Computed values

PET-OMat-S (machine-learned potential) predicts that Ag2Se2S (C2/m, #12) has a volume per atom of 24.2 Å³/atom.
GGA-PBEsol gives CdSn2ZnTe4 (P-1) a volume per atom of 27.7 Å³/atom.
HSE gives RuPb2 (I4/mcm, #140) a volume per atom of 21.4 Å³/atom.
GGA-PBEsol gives ScAuIn (P-62m, #189) a volume per atom of 19.9 Å³/atom.
MS-B86bl predicts that Ga3SiCP3 (Pm) has a volume per atom of 17.5 Å³/atom.
r²SCAN+rVV10 gives Mn2CoS2O4 (Cm, #8) a volume per atom of 12.9 Å³/atom.
GGA-PBEsol gives ordered Ba1.5Sr0.5HfSe4 (Pm, #6) a volume per atom of 31.4 Å³/atom.
SevenNet-0 (machine-learned potential) predicts that Mn4Rh8Al3Si (Pm-3m) has a volume per atom of 13.8 Å³/atom.
r²SCAN predicts that V5Al (Cmmm) has a volume per atom of 13.6 Å³/atom.
r²SCAN predicts that Zr5TiIr2 (P-4m2) has a volume per atom of 19.1 Å³/atom.
MACE-MPA-0 (machine-learned potential) gives tantalum dihydride (TaH2) (Fm-3m, #225) a volume per atom of 7.8 Å³/atom.
GGA-PBEsol gives HgSbP (P3m1, #156) a volume per atom of 22.9 Å³/atom.
PET-OMAD-S (machine-learned potential) gives SrLa2Al2Ge4 (Cm) a volume per atom of 22.8 Å³/atom.
GGA-PBEsol predicts that Ba4SnS5 (I4/m, #87) has a volume per atom of 30.4 Å³/atom.
PET-MAD-S 1.6 (machine-learned potential) gives InZr5N4 (C2/m, #12) a volume per atom of 15.1 Å³/atom.
MACE-MPA-0 (machine-learned potential) predicts that CrZn4 (I4/m, #87) has a volume per atom of 14.8 Å³/atom.
OFR2 predicts that IrGa4Al (I4/mcm) has a volume per atom of 16.3 Å³/atom.
PET-OMat-S (machine-learned potential) gives Cs4TeHI (I4mm, #107) a volume per atom of 49.5 Å³/atom.
MACE-MPA-0 (machine-learned potential) predicts that CuZn2Al (Pmmn) has a volume per atom of 13.9 Å³/atom.
SevenNet-0 (machine-learned potential) gives Pb4O2SBr2 (C2/m, #12) a volume per atom of 27.1 Å³/atom.
GGA-PBEsol gives Ta6OsRu (P4/mmm) a volume per atom of 16.6 Å³/atom.
GGA-PBEsol gives Nb2Ru3Al (P4/mmm) a volume per atom of 14.7 Å³/atom.
GGA-PBEsol gives Ti2Mo2C3 (P-1, #2) a volume per atom of 11.2 Å³/atom.
SOGGA predicts that LiBiSe (P21/m, #11) has a volume per atom of 25.4 Å³/atom.
GGA-PBEsol predicts that TaPt3 (Pmmn, #59) has a volume per atom of 15.4 Å³/atom. Experiment gives TaPt3 (Pmmn) a volume of 15.39 Å³/atom (diffraction).
GGA-PBEsol gives Cu2InGa3Te8 (F222) a volume per atom of 29.2 Å³/atom.
r²SCAN predicts that Ti6W3Co2Ni (Cmmm, #65) (remark: doubtful: the cells may be in different spin or electronic states, so their differences needn't come from the stated change) has a volume per atom of 14.5 Å³/atom.
PET-OMAD-S (machine-learned potential) predicts that Ta2MoPt5 (Cmmm, #65) has a volume per atom of 15.3 Å³/atom.
SevenNet-l3i5+D3(BJ) (machine-learned potential) gives Y4Hf3O12 (P-1, #2) a volume per atom of 13.2 Å³/atom.
GGA-PBEsol gives CoNi2Sn4 (C2/m, #12) a volume per atom of 17.4 Å³/atom.
MACE-MPA-0 (machine-learned potential) gives Cr4N (Fdd2, #43) a volume per atom of 10.6 Å³/atom.
GGA-PBEsol predicts that LaN2 (Fm-3m, #225) has a volume per atom of 15.9 Å³/atom.